compound  symmetry  case  functional  mean atomic volume [A^3/atom]  measured
Al4NiAg2  R-3m  -  PBEsol  15.7  -
Zr3SSe3Te2  P3m1  -  r²SCAN+D3(BJ)  26.8  -
CoCl3  R-3  -  rev-vdW-DF2  19.7  -
C17H13F3O5S  P-1  at 1 gigapascals  r²SCAN+D3(BJ)  9.4  C17H13F3O5S (P-1) at ambient pressure: volume 10.85 Å³/atom (273 K, diffraction)
AlFe2Mn  P4/mmm  -  PET-OMat-S (machine-learned potential)  12.1  -
L12 Mn3Ge  -  -  PET-OMat-S (machine-learned potential)  12.2  -
CdHgS2  Cm  -  Stillinger-Weber (force field)  25.0  -
Ni6Pt2LaCaB2  P6/mmm  (0001) biaxial strain, ε = +1%  PBEsol  13.4  -